Calculated properties

When Li2TiCl6 (No. 148) (in the Li2HfCl6 lattice) is calculated with HSE06+D3, the lowest Γ-point phonon frequency excluding acoustic modes (imaginary reported as negative) is 87.83 cm-1.
When litharge (PbO) (+3% equibiaxial strain in (110), other strain components zero) is calculated with GLLB-SC, the calculated bandgap energy is 2.98 eV. As measured, unstrained PbO (α-PbO litharge, tetragonal, P4/nmm) has a band gap of 1.92 eV.
We ran PBEsol+D4 on Ca3SeC3 (No. 65) ([010] axis strained uniaxially by +0.5%) and found that its cell volume per atom is 20.3 Å3/atom.
When ScIn2AlN4 (No. 82) is calculated with MACE-MPA-0 (machine-learned potential) (remark: without LO-TO splitting), the top zone-centre optical mode is 626 cm-1.
We ran r2SCAN meta-GGA on KCd2InSe4 (I-42m) (+2% biaxial strain in the (001) plane) and found that its ΔE vs. the undeformed cell is 1.045 meV/atom and its mean in-plane normal stress in the tension-positive convention is 0.320 GPa.
We ran DFT (PBEsol) on α-Sn and found that its density of states within about 0.4 eV of the Fermi energy is 0.092 states/eV per atom.
We ran r2SCAN meta-GGA on CaNbB4 (No. 191) and found that its cell volume per atom is 10.4 Å3/atom.
We ran DFT (PBEsol) on ZrPtAg (No. 107) and found that its cell volume per atom is 17.6 Å3/atom.
When Ti3ZnAlIn (No. 139) is calculated with OFR2, the density of states within about 0.4 eV of the Fermi energy is 0.880 states/eV per atom and the mixing enthalpy with respect to P4/mmm Ti3ZnAl2 and P4/mmm Ti3ZnIn2 is 11.36 meV/atom.
We ran r2SCAN+SOC on Ag2AuGaF6 (C2/m) and found that its direction-averaged hole mass mh (harmonic mean) is 2.663 mₑ.
We ran SOGGA on ScNi4Au (No. 216) ([111] axis strained uniaxially by +3.6%) and found that its calculated bandgap energy is 0.00 eV.
When Ba2Zn3Si (No. 187) is calculated with r2SCAN+SOC, the density of states within about 0.2 eV of the Fermi energy is 0.491 states/eV per atom.
We ran DFT (PBEsol) on Cs2PbMnBr6 (P-3m1) and found that its net magnetic moment μ is 0.50 μB/atom.
We ran DFT (PBEsol) on eta-Mn3N2 (No. 139) and found that its density of states within about 0.4 eV of the Fermi energy is 0.641 states/eV per atom and its largest local spin magnetic moment μ_spin is 2.443 Bohr magnetons. In experiments on it, the ordered moment is 3.4 μB (for Mn, 11 K, neutron powder diffraction).
When Au2ZnSnSeTe3 (No. 8) is calculated with vdW-DF2, the formation energy is -0.20 eV per atom.
We ran PET-MAD-S 1.6+D3(BJ) (machine-learned potential) on CaAlSbO (No. 186) and found that its lowest Γ-point phonon frequency excluding acoustic modes (imaginary reported as negative) is 64.08 cm-1, its κl,avg (300 K) is 4.739 W m⁻¹ K⁻¹, its phonon thermal conductivity perpendicular to the c-axis at 300 K is 4.845 W m⁻¹ K⁻¹, its c-axis phonon thermal conductivity κph at T = 300 K is 4.528 W m⁻¹ K⁻¹ and its isotopically pure lattice thermal conductivity κ_pure at 300 K, averaged over x, y and z is 4.759 W m⁻¹ K⁻¹.
When In8P7As (F-43m) is calculated with r2SCAN meta-GGA (remark: without LO-TO splitting), the top zone-centre optical mode is 328 cm-1.
When Sr2Cu2Al (No. 71) is calculated with HSE06 hybrid DFT, the formation energy is -0.15 eV per atom.
When ScRhAu2 (No. 139) is calculated with r2SCAN meta-GGA, the formation energy is -0.69 eV per atom.
When HfZrO4 (No. 119) (+1.5% isotropic strain within the (001) plane) is calculated with r2SCAN meta-GGA, the calculated minimum vertical band gap is 4.703 eV.
When MgZn3Te4 (Pmm2) is calculated with mBJ, the calculated bandgap energy is 2.56 eV. Measurements on MgZn3Te4 (alloy, F-43m) find a band gap of 2.4 eV (UV-vis-NIR transmittance).
When Ir5Cd (No. 123) is calculated with HSE06 hybrid DFT (remark: without LO-TO splitting), the top zone-centre optical mode is 210 cm-1.
When WSnS2Se2 (No. 164) is calculated with rVV10, the formation energy is -0.31 eV per atom.
We ran r2SCAN+rVV10 on TaSnSi2CGe3 (No. 8) (remark: doubtful: it includes the strain energy of another functional's geometry) and found that its formation energy is 0.38 eV per atom.